rhombohedral Zn2Li3NaCl8 [R-3m] by r²SCAN+rVV10 → volume 20.2 Å³ per atom
rhombohedral Sr2AsI [R-3m] by DFT-HSE06 → volume 36.4 Å³ per atom
2H-CdI2 [P-3m1] by DFT-r2SCAN → volume 38.2 Å³ per atom; vs measured: CdI2 (P3m1): volume 35.47 Å³/atom (diffraction)
hexagonal Cu2BaSi [P63/mmc] by r²SCAN+rVV10 → volume 20.9 Å³ per atom
orthorhombic Be3Li2K2F10 [Fdd2] by r²SCAN+rVV10 → volume 12.9 Å³ per atom
orthorhombic SiHBr [Pmmn] by r²SCAN+D4 → volume 23.9 Å³ per atom
orthorhombic UY2O6 [Immm] by r²SCAN+D4 → volume 12.4 Å³ per atom
monoclinic AuKI2 [C2/m] by r²SCAN+rVV10 → volume 40.5 Å³ per atom
hexagonal Al3Ca2Si [P-6m2] by DFT-r2SCAN → volume 23.9 Å³ per atom
orthorhombic HgSCNCl [Pnma] by r²SCAN+D4 → volume 21.6 Å³ per atom
cubic GeF4 [I-43m] by DFT-r2SCAN → volume 15.7 Å³ per atom; vs measured: volume 16.50 Å³/atom (diffraction)
hexagonal MoTiN2 [P63/mmc] by DFT-r2SCAN → volume 9.7 Å³ per atom